Simulation summary

SnNb2S6 (tin niobium sulfide) (P-3m1), same cell size and shape as SnPt2S6
functional: rev-vdW-DF2
density of electronic states g(E) within roughly 0.2 eV on either side of the Fermi level: 0.619 states/eV per atom

Fe5CuSe6 (R-3), +0.5% biaxial strain in the (0001) plane
functional: GGA-PBE
out-of-plane strain normal to (0001): -0.230 %

ZrMoCN (R3m)
functional: GGA-PBEsol
remark: doubtful: it includes the strain energy of another functional's geometry
ΔE_f: -0.97 eV per atom

ordered InTe0.5Se0.5 (Cm)
functional: r2SCAN+D3(BJ)
average volume per atom: 32.9 A^3/atom

IrCu3Al8 (C222), +3% biaxial strain in the (001) plane
functional: GGA-PBE
calculated band gap: 0.00 eV

TiPt2Se4Te2 (C2/m)
functional: GGA-PBEsol
ΔE_f: -0.49 eV per atom

Bi3AlO6 (bismuth aluminum oxide) (Imm2)
functional: mBJ
calculated band gap: 2.01 eV

CdSnSe2 (cadmium tin selenide) (P4mm)
functional: rev-vdW-DF2
⟨v_F⟩: 4.194 10⁵ m/s

2H-CuInO2 (P63/mmc)
functional: GGA-PBE
average volume per atom: 14.3 A^3/atom
expt.: CuInO2 (R-3m): volume = 13.60 Å³/atom (diffraction)

Ag3In4Sn (Pm), -1% uniaxial strain along [001]
functional: GGA-PBEsol
density of electronic states g(E) within roughly 0.2 eV on either side of the Fermi level: 0.375 states/eV per atom
E_strain: 0.319 meV/atom
tension-positive uniaxial stress: -0.332 GPa

TiSeS (P-3m1), under uniaxial strain of -0.8% in the [11-20] direction
functional: PBE+D3(BJ)
density of electronic states g(E) within roughly 0.2 eV on either side of the Fermi level: 0.278 states/eV per atom
E_strain: 0.567 meV/atom
tension-positive uniaxial stress: -1.054 GPa

Sb4Al2N3As3 (P3m1), same cell size and shape as In4Al2N3As3
functional: LAK
calculated band gap: 0.00 eV

WAl3 (I4/mmm)
functional: GGA-PBEsol
crystallographic density D_x: 7.389 g/cm³
mean NN distance: 2.692 Å
a-axis lattice constant: 3.807 Å
c-axis length: 8.210 Å
average W-site bond length (12 nearest neighbors): 2.764 Å

Cd4Mn2Se3Te3 (Pm)
functional: SevenNet-l3i5 (machine-learned potential)
average volume per atom: 31.4 A^3/atom

rhombohedral Bi (R-3m), -1.5% uniaxial strain along [1-100]
functional: GGA-PBEsol
E_strain: 1.387 meV/atom
tension-positive uniaxial stress: -0.799 GPa

CoFe2Ni intermetallic (P4mm)
functional: PET-OMat-S (machine-learned potential)
remark: without LO-TO splitting
highest optical phonon frequency at Γ: 295 cm-1

ordered InP0.2As0.8 (I-4m2), under uniaxial strain of -1.5% in the [110] direction
functional: r²SCAN
average volume per atom: 27.8 A^3/atom

ScInGa2O6 (R3), -0.75% biaxial strain in the (0001) plane
functional: r²SCAN
a-axis lattice constant: 5.186 Å
c-axis length: 13.90 Å
crystallographic density D_x: 6.081 g/cm³
mean NN distance: 1.966 Å
shortest center-to-vertex distance in the In coordination polyhedron: 2.105 Å
first-shell In bond distance (max.): 2.246 Å

Hg2CdSTe2 (Imm2)
functional: Stillinger-Weber (force field)
bulk modulus K: 47 GPa

D022 TiAl3 (I4/mmm), ε_biax = -3% in the (001) plane
functional: GGA-PBEsol
remark: doubtful
E_strain: 26.83 meV/atom

SrGa2In2 intermetallic (Imm2), ε_biax = -1.6% in the (010) plane
functional: PBE+D3(BJ)
density of electronic states g(E) within roughly 0.2 eV on either side of the Fermi level: 0.315 states/eV per atom

eta-Cu2In (P6_3/mmc)
functional: SevenNet-l3i5 (machine-learned potential)
average volume per atom: 15.4 A^3/atom

Cs2MoNaF6 (Fm-3m)
functional: PET-OMat-S (machine-learned potential)
average volume per atom: 18.4 A^3/atom

C15 MgZn2 (Fd-3m), relaxed from Fd-3m
functional: GGA-PBEsol
density of electronic states g(E) within roughly 0.2 eV on either side of the Fermi level: 0.227 states/eV per atom

epsilon-FeSi, under 4 GPa
functional: GW (G₀W₀@PBE)
remark: doubtful: the step to a band edge, which was taken from another method's bands, may not hold here
calculated smallest direct gap: 0.202 eV
expt.: FeSi (cubic FeSi (B20), P213) at ambient pressure: smallest direct gap = 0.07 eV (single crystal, 7 K, spectroscopic ellipsometry)

ordered Sn0.5Si0.5O2 (P-42_1m)
functional: SevenNet-l3i5 (machine-learned potential)
bulk modulus K: 210 GPa

wurtzite GaN (P63mc), +1.6% biaxial strain in the (11-20) plane
functional: Stillinger-Weber (force field)
E_strain: 7.027 meV/atom
average in-plane normal stress (+ tensile, − compressive): 6.061 GPa

ordered Ga0.6Al0.4P (R3m)
functional: GGA-PBEsol
conduction-band effective mass: 0.36 m_0

Y2Ni8GaAl (Cmmm), +1% biaxial strain in the (010) plane
functional: optB88-vdW
density of electronic states g(E) within roughly 0.4 eV on either side of the Fermi level: 0.642 states/eV per atom

MoNiCuAl (Pmmm), +0.5% biaxial strain in the (001) plane
functional: GGA-PBEsol
a-axis lattice constant: 3.676 Å
lattice parameter b: 3.716 Å
c-axis length: 3.775 Å
crystallographic density D_x: 7.897 g/cm³
mean NN distance: 2.613 Å
shortest center-to-vertex distance in the Cu coordination polyhedron: 2.613 Å

Hf3SiO8 (Immm), ε_biax = -1.5% in the (100) plane
functional: LAK
calculated band gap: 3.44 eV

zinc blende AlP
functional: PBE+D3
average volume per atom: 20.5 A^3/atom